DFT results

[HSE06@PBE] wurtzite GaN in P63mc, -1.5% biaxial strain in the (11-20) plane: calculated smallest direct gap = 3.078 eV [expt.: unstrained GaN (P63mc): band gap 3.5 eV (bulk)]
[PBE+D3(BJ)] trigonal ordered In0.75Ga0.25Se in P3m1: calculated smallest direct gap = 0.319 eV
[PBEsol] SbGaSe2Te, sheet (remark: doubtful: the gap is so narrow that the bands may be crossed or inverted): calculated smallest direct gap = 0.958 eV
[HSE06@PBE] orthorhombic CdO3Sn in Pnma: calculated smallest direct gap = 2.545 eV [expt.: band gap 3.0 eV (powder)]
[PBE] AlSiGeTaO8 in I-4m2, +1% biaxial strain in the (001) plane: calculated smallest direct gap = 3.827 eV
[mBJ] SrCd4S5 in R-3m: calculated smallest direct gap = 2.275 eV
[PBE+D3(BJ)] rhombohedral CdCl2 in R-3m, +2% uniaxial strain along [11-20], other dimensions held: calculated smallest direct gap = 3.530 eV [expt.: unstrained CdCl2 (R-3m): band gap 6.4 eV (single crystal, near-normal-incidence reflectance)]
[HSE06@PBE] BiSSbTe2, atomically thin sheet, +3% biaxial strain in its plane: calculated smallest direct gap = 1.406 eV